First-principles data

[Stillinger-Weber (force field)] 10H-zinc monosulfide: atomic volume = 19.7 Å³/atom; vs lab value: volume 19.76 Å³/atom (10-layer polytype, diffraction)
[HSE06@PBE] TlGaSeTe [Fmmm, orthorhombic] (remark: doubtful: the k-points may have missed a band edge, or a crossing of bands): calculated band-gap energy = 0.64 eV